Computed values

Li₂TaNbO₆ in R3̄, #148 | DFT (PBEsol) (remark: doubtful: it includes the strain energy of another functional's geometry) | formation energy -2.7 eV per atom
TiNb₂CN₂ in P3m1, #156 | DFT (r2SCAN) | mass per unit volume 7.194 g/cm^3 | mean NN distance 2.177 Å | a 3.088 Å | unit-cell edge length c 7.651 Å | average nearest-neighbor distance at the 6-coordinate Ti site 2.162 Å
GaSc3N4 in P-43m | AM05 | me* 0.36 m₀
α-Si₃N₄ in P31c, #159, -2.25% biaxial strain in the (0001) plane, other dimensions held | hybrid DFT (HSE06) | theoretical lowest direct bandgap 6.477 eV [lab value: unstrained Si3N4 (P31c): optical gap 5.6 eV (powder, diffuse reflectance edge)]